Simulation summary

With DFT-PBEsol, we obtain for SnHgSe (Cmme, No. 67) (external pressure of 3 GPa) a density of states within about 0.2 eV of the Fermi energy of 0.141 states/eV per atom.

Calculations on V3C2N (Immm) (+0.5% biaxial strain in the (001) plane) with DFT-r2SCAN yield a volume of 8.9 Å^3/atom.

With DFT-PBEsol, we obtain for Hf₂Ti₂CN₃ (Imm2, No. 44) an electrical resistivity at 300 K of 18.4 μΩ cm.

With rSCAN, we obtain for MoWTaAg (Pmmm, No. 47) a calculated bandgap of 0.00 eV.

With DFT-PBEsol, we obtain for GaZn₂NaO₄ (I-42m, No. 121) ((110) in-plane biaxial strain of +2%) an E(ε) − E(0) of 4.772 meV per atom and an average in-plane normal stress (+ tensile, − compressive) of 3.173 GPa.

With DFT (LDA), we obtain for TlPtTiLi (F-43m, No. 216) a calculated bandgap of 0.99 eV.

With PET-OMat-S (machine-learned potential), we obtain for PtNi₂Ba₂ (P-3m1, No. 164) a ΔHf of -0.28 eV atom⁻¹.

Calculations on Al₃Pt₂ (P-3m1, No. 164) with DFT-PBEsol yield a C33 of 312.7 GPa, a C44 of 84.87 GPa, a Hill-averaged Poisson ratio of 0.288, a longitudinal acoustic velocity (polycrystalline average) of 5.295 km/s, an isotropic aggregate VS of 2.886 km/s and a Debye temperature from elastic wave velocities of 381.5 K.

Calculations on ordered K₂Si₀.₅Ge₀.₅P₂ (I222, No. 23) with SCAN+rVV10 yield an electron band mass of 1.00 mₑ.

With DFT-r2SCAN, we obtain for MgLiCsTe₂ (C2/m, No. 12) (remark: doubtful) a directional harmonic mean hole mass ⟨1/mh*⟩⁻¹ of 0.723 mₑ.

With optB88-vdW, we obtain for Ag₂SI₄ (I4/m, No. 87) an electron band mass of 0.56 mₑ.

With DFT-PBEsol, we obtain for ZnGa₃Ir₄ (P4/mmm, No. 123) a density of states within about 0.2 eV of the Fermi energy of 0.186 states/eV per atom, a shear modulus (VRH average) of 95.41 GPa, an E_Hill of 253.3 GPa, a C11 of 369.3 GPa, a C12 of 182.9 GPa and a C13 of 183.7 GPa.

With r²SCAN+SOC, we obtain for PbK₂I₄ (C2/m, No. 12) an electron band mass of 0.66 mₑ.

With DFT-r2SCAN, we obtain for RhNaRb₂I₅Br (Cm, No. 8) an average Br nearest-neighbor distance of 2.559 Å and an average I nearest-neighbor distance of 2.706 Å.

With DFT-PBEsol, we obtain for AgYSe₂ (P-42₁m, No. 113) a Debye temperature from elastic wave velocities of 247.2 K.

With DFT-r2SCAN, we obtain for Ni₂Si₃ (P6₃/mmc, No. 194) (keeping the Pt₂Si₃ lattice) (remark: without LO-TO splitting) a maximum zone-center phonon frequency (no LO-TO splitting) of 263 cm⁻¹.

Calculations on RuV₂TiN₄ (P-3m1, No. 164) with DFT-HSE06 yield a calculated bandgap of 0.00 eV.

Calculations on NiTa₃ (P4/mmm, No. 123) with DFT-r2SCAN yield a volume of 16.2 Å^3/atom.

Calculations on Co₃AlGe₂ (P6/mmm, No. 191) with DFT-HSE06 yield a density of states within about 0.2 eV of the Fermi energy of 0.215 states/eV per atom, a spin polarization ratio near the Fermi energy of -19.12 % and a max. atomic spin moment ms of 0.486 Bohr magnetons.

Calculations on ordered Mg₀.₆Zn₀.₄Se (I-4m2, No. 119) (+1% uniaxial deformation along [110]) with LDA+U yield a calculated direct band gap of 2.123 eV.

With ωB97X, we obtain for Cu₂MgSiS₄ (I-42m, No. 121) ((001) in-plane biaxial strain of +1.5%) a calculated direct band gap of 7.689 eV. Experiment gives unstrained Cu2MgSiS4 (Pmn21) a band gap of 3.2 eV (powder, UV/Vis/NIR diffuse reflectance).

With DFT-r2SCAN, we obtain for rock-salt yttrium monosulfide (Fm-3m, No. 225) a highest zone-center phonon frequency of the computed cell of 295.8 cm⁻¹, a Hill-averaged Poisson ratio of 0.295, a longitudinal acoustic velocity (polycrystalline average) of 5.870 km/s, an isotropic aggregate VS of 3.162 km/s and a Debye temperature from elastic wave velocities of 380.6 K. When YS (Fm-3m) is measured, the Poisson's ratio is 0.284 (single crystal, isotropic average of ultrasonic single-crystal elastic constants), the longitudinal speed of sound is 5.794 km/s (single crystal, isotropic average of ultrasonic single-crystal elastic constants), the transverse speed of sound is 3.18 km/s (from the elastic constants, on a single crystal) and the Debye temperature is 358 K (single crystal, calorimetric, low-temperature specific heat).

Calculations on SrBaNaO₆I (R3, No. 146) with DFT-r2SCAN yield an ε(0) of 7.9.

With DFT-PBEsol, we obtain for Al₃NiW₂ (R-3m, No. 166) (-4.5% uniaxial deformation along [0001]) a density of states within about 0.2 eV of the Fermi energy of 0.387 states/eV per atom, an E(ε) − E(0) of 39.19 meV per atom and a uniaxial tensile stress (negative in compression) of -21.04 GPa.